| Crystal | Space group | Case | Functional | Remark | Result | observed |
|---|---|---|---|---|---|---|
| SrCuTeF | No. 129 | - | r2SCAN+rVV10 | - | density 6.09 g/cm³; energy above competing phases -2 meV/atom; cohesive energy 4.50 eV/atom | - |
| MnSi(BO3)2 | No. 148 | start: r²SCAN | spin-polarised G0W0 from r2SCAN | - | margin from the conduction edge up to the lowest empty d level by G0W0 from r2SCAN 0.19 eV | - |
| Lu2O2Se | P-3m1 | - | HSE06 | - | calculated least direct gap 3.14 eV | - |
| CoC2N2H8(C2O4) | No. 12 | - | r2SCAN+rVV10 | - | volume 8.5 Å³/atom | volume 8.70 Å³/atom (120 K, diffraction) |
| NaSr2LaTe4 | No. 129 | - | r²SCAN | - | formation energy -1.81 eV/atom | - |
| LaLuAl4 | No. 216 | - | r²SCAN | - | bulk modulus 77 GPa | - |
| Hf3Ga2 | No. 127 | - | r²SCAN | - | bulk modulus 130 GPa | - |
| Ac2CoMnO6 | C2/m | - | r2SCAN+U | - | largest atomic moment 2.79 μB; magnetisation 0.57 T | - |
| KNb(BO3)2 | No. 148 | - | r²SCAN | - | net magnetic moment 0.00 μB/atom | - |
| galena (PbS) | No. 225 | - | r2SCAN+rVV10 | - | volume 26.2 Å³/atom | volume 26.15 Å³/atom (diffraction) |
| Si4ON4 | No. 25 | - | r²SCAN | - | bulk modulus 195 GPa | - |
| TlInCl2 | No. 166 | - | r2SCAN+rVV10 | - | density 5.08 g/cm³; energy above competing phases 87 meV/atom; cohesive energy 2.95 eV/atom | - |
| Co3OF5 | No. 1 | - | PBE+U | - | net magnetic moment 0.44 μB/atom | - |
| NbTcB | No. 189 | - | r²SCAN | - | volume 12.4 Å³/atom | - |
| LiAlS2 | No. 166 | - | r²SCAN | - | density 2.56 g/cm³; energy above competing phases 71 meV/atom; cohesive energy 4.17 eV/atom | - |
| Sr4Bi2O | No. 107 | - | HSE06 with spin-orbit coupling | - | calculated band gap 0.88 eV | - |
| Cs2Cu3Mn2F12 | P-1 | - | a learned potential, which relaxed it where DFT didn't | - | volume, as a learned potential alone relaxes it 16.82 Å³ per atom; formation energy, as a learned potential alone relaxes it -2.386 eV per atom; energy above rivals, as a learned potential alone relaxes it 91 meV per atom | - |
| Zr13Co14Pb7Te6 | No. 146 | - | r²SCAN | - | density 9.36 g/cm³; energy above competing phases 7 meV/atom; cohesive energy 4.79 eV/atom | - |
| Ni2ZrS4 | I41/a | - | r²SCAN | - | volume 16.4 Å³/atom | - |
| rock-salt SrS | No. 225 | - | a fit to the RPA's screening (on r2SCAN's bands) | - | inverse range of the screening 1.25 Å⁻¹ | - |
| CeCoIn5 | P4/mmm | - | r²SCAN | - | density 7.98 g/cm³; energy above competing phases -3 meV/atom; cohesive energy 3.29 eV/atom; states at Fermi level 0.47 per eV per atom | - |
| Ni4Al4SnSi | No. 156 | - | PBE | - | formation energy -0.49 eV/atom | - |
| UAs2 | No. 65 | - | HSE06 | - | density 8.44 g/cm³ | - |
| NaLi2MoF6 | R3 | - | r²SCAN | the magnetic order is undecided | largest atomic moment 1.70 μB; magnetisation 0.30 T; lead of parallel spins over the best other order 0.0 meV per magnetic atom | - |